DFT results

| compound | space group | system | functional | volume [Å³/atom] | experiment |
|---|---|---|---|---|---|
| Ag2CdSiO4 | I-42m | - | r2SCAN+rVV10 | 13.9 | - |
| CaZrP2O8 | P-3m1 | - | SevenNet-0 (machine-learned potential) | 13.8 | - |
| Cu2CdGeSe3Te | Cm | - | MACE-MPA-0 (machine-learned potential) | 25.4 | - |
| Ti3Ga | Pm-3n | - | SCAN | 16.1 | Ti3Ga (P63/mmc): volume = 16.54 Å³/atom (diffraction) |
| double perovskite strontium aluminum niobate | - | uniaxial strain ∥ [111]: +3% | r²SCAN | 12.0 | - |
| Nb4Ir4Ga2BiSb | I-4 | - | HSE | 19.0 | - |
| Ca2Co3Au | R-3m | - | GGA-PBEsol | 16.2 | - |
| SrPtAl3 | I4mm | - | vdW-DF3-opt1 | 20.7 | - |
| L12 TiPt3 | - | uniaxial strain ∥ [111]: -1% | HSE | 14.9 | unstrained TiPt3 (Pm-3m): volume = 14.80 Å³/atom (diffraction) |
| GeCu2O4 | C2/c | uniaxial strain ∥ [100]: +2.4% | r²SCAN | 10.8 | - |
| SnSi2Ge3 | P3m1 | - | optB88-vdW | 24.7 | - |
| B4PAsSb2 | I-42m | - | r²SCAN | 15.3 | - |